{"formula": "beta-CuCNS", "sg": "R3m", "measured": "a = 3.857, c = 16.449 Å (3-layer polytype, powder X-ray diffraction); CuCNS (phase not stated): density = 2843 kg/m³ (298 K)", "xc": "HSE06", "unit-cell edge length a [Å]": 3.904, "length of lattice vector c [Å]": 16.43, "mass density [g/cm^3]": 2.794, "mean nearest-neighbour (NN) spacing [Å]": 1.477}